First-principles data

crystal	symmetry	functional	result	measured
AlB2-type TiB2	-	PBEsol	D(E) averaged from about 0.2 eV below to about 0.2 eV above EF 0.125 states/eV per atom; shear modulus (VRH average) 269.1 GPa; Young's modulus E in the Hill approximation 603.4 GPa; elastic constant C11 674.8 GPa; elastic constant C12 71.87 GPa; elastic constant C13 111.2 GPa	shear modulus = 259 GPa (polycrystal, dynamic resonance), Young's modulus = 550 GPa (ceramic, hot-pressed), C11 = 690 GPa (hexagonal, single crystal, 298 K), C12 = 56.5 GPa (single crystal, 300 K, rectangular parallelepiped resonance), C13 = 98.4 GPa (single crystal, 300 K, rectangular parallelepiped resonance)
Cs2RbI3	P-3m1	LDA	formation enthalpy -1.9 eV/atom	-